Calculated properties

- ZrSeS (P3m1, #156): HSE06 a-axis lattice constant 3.734 Å, c-axis length 6.721 Å
- CuCrO2 (R-3m): vdW-DF3-opt2 a-axis lattice constant 2.929 Å, c-axis length 17.334 Å [observed: a = 2.973, c = 17.086 Å (delafossite 3R, ceramic, 300 K, hexagonal setting, powder XRD)]
- C15 HfZn2 (Fd-3m): RPBE a-axis lattice constant 7.426 Å [observed: a = 7.32 Å (experimental value quoted from Drašner and Blažina)]
- colquiriite lithium calcium hexafluoroaluminate: HSEsol a-axis lattice constant 4.963 Å, c-axis length 9.605 Å [observed: a = 5, c = 9.65 Å (single crystal)]
- C15 NbCo2 (Fd-3m): vdW-DF3-opt2 a-axis lattice constant 6.681 Å [observed: a = 6.774 Å (diffraction)]
- pyrite-type manganese diselenide: revPBE a-axis lattice constant 6.437 Å [observed: a = 6.43 Å (cubic)]
- Er-211 (Er-211): r²SCAN0 a-axis lattice constant 12.011 Å, b-axis lattice constant 5.593 Å, c-axis length 7.037 Å [observed: a = 12.12, b = 5.613, c = 7.093 Å (diffraction, on the paper's own axes)]
- chalcopyrite copper aluminum telluride: r²SCANh a-axis lattice constant 6.048 Å, c-axis length 11.970 Å [observed: a = 5.976, c = 11.8 Å (chalcopyrite, 298 K)]